Calculated properties

crystal; symmetry; case; theory; remark; result; experiment
VGe2Sb; R3m, rhombohedral; -1.6% (0001) biaxial strain; GGA-PBEsol; -; volume per atom 19 Å³ per atom; -
MoTe2; -; sheet, +4.8% uniaxial strain along a shortest lattice vector, other dimensions held; PBE0@PBE; -; calculated minimum vertical band gap 2.171 eV; -
sodium strontium tin oxide (Na2SrSnO4); P-6m2, hexagonal; -; GW (G0W0 from PBE); -; calculated energy gap 1.9 eV; -
δ-NbN; -; -; r2SCAN meta-GGA; -; volume per atom 11 Å³ per atom; volume 10.50 Å³/atom (diffraction)
niobium tungsten telluride (NbWTe4); P-6m2, hexagonal; -; rev-vdW-DF2; -; "cell length a 3.600 Å; unit cell dimension c 13.89 Å; density ρ 8.383 g/cm³; ⟨dNN⟩ 2.770 Å; shortest W–neighbor distance in the first coordination shell 2.748 Å; longest center-to-vertex distance in the W coordination polyhedron 2.748 Å"; -
lithium nickel oxide (LiNiO2); P4/mmm, tetragonal; -; GGA-PBE; -; "density ρ 5.029 g/cm³; ⟨dNN⟩ 1.920 Å"; LiNiO2 (layered, R-3m): density 4.7 g/cm³
Nb3WIr4Si4; Pm; -; GGA-PBEsol; doubtful: the average over energy may be far from the value at the Fermi level itself, and can even change the other way; density of states within about 0.4 eV of the Fermi energy 0.457 states/eV per atom; -
zinc tin oxide (ZnSnO2); I4mm, tetragonal; -; PBEsol+D3(BJ); -; harmonic mean of the directional hole effective masses 0.543 mₑ; -